Computed values

[PET-MAD-S 1.6 (machine-learned potential)] ordered Cd0.25Zn0.75Se (R3m): V/N = 24.2 Å³ per atom
[PET-OMat-S (machine-learned potential)] Nb3Rh (Pm-3n): V/N = 17.3 Å³ per atom [experiment: volume 16.73 Å³/atom (diffraction)]
[BEEF-vdW] CaLa2Ga3 (P4/mmm), +1.2% [001] uniaxial strain: V/N = 26.7 Å³ per atom
[r2SCAN] LaIn2BiTe4 (P2/m), biaxially strained by +1.2% in the (001) plane: V/N = 36.2 Å³ per atom
[SOGGA] Mg2Hg2S3Se (R3m): V/N = 24.5 Å³ per atom
[MACE-MPA-0 (machine-learned potential)] Ru3Si (P4/mmm): V/N = 13.2 Å³ per atom
[r2SCAN] NbV2Mn3Al6 (Imm2): V/N = 13.2 Å³ per atom
[LAK] Al4PAs3 (Amm2): V/N = 22.8 Å³ per atom
[PBEsol] BaRhCoP2 (I-4m2): V/N = 18.1 Å³ per atom
[SevenNet-0 (machine-learned potential)] Zr3Ta3SiAs2 (P-62m): V/N = 18.4 Å³ per atom
[vdW-DF3-opt2] Zn2GeSiAs4 (I-42m): V/N = 22.4 Å³ per atom
[LDA] BaCd2O3 (P-3m1): V/N = 14.6 Å³ per atom
[PBEsol] alpha-quartz SiO2, at a pressure of 12 GPa: V/N = 10.4 Å³ per atom [experiment: SiO2 (P3121) at ambient pressure: volume 12.58 Å³/atom (diffraction)]
[PBEsol] AlBN2 (P-4m2), biaxially strained by +1.5% in the (110) plane: V/N = 8.2 Å³ per atom
[PET-OMAD-S+D3(BJ) (machine-learned potential)] tetragonal PbTiO3 (P4mm), biaxially strained by +1% in the (100) plane: V/N = 12.2 Å³ per atom [experiment: unstrained PbTiO3 (P4mm): volume 12.63 Å³/atom (diffraction)]
[PET-OMAD-S (machine-learned potential)] ordered GeS0.8Se0.2 (I4/mmm): V/N = 19.5 Å³ per atom